Computed values

compound	symmetry	functional	computed VBM–CBM gap [eV]	expt.
LiMnO4·3H2O	P6_3mc, hexagonal	r2SCAN+rVV10	2.38	-
Au3 Cs1 Se2	P-3m1, trigonal	HSE06	3.01	-
Br6 Cs2 Cu1 Ir1	Fm-3m, cubic	HSE06	1.39	-
cotunnite-type lead bromide	Pnma, orthorhombic	HSE06	4.05	band gap = 4.1 eV (8 K, two-photon excitation spectroscopy)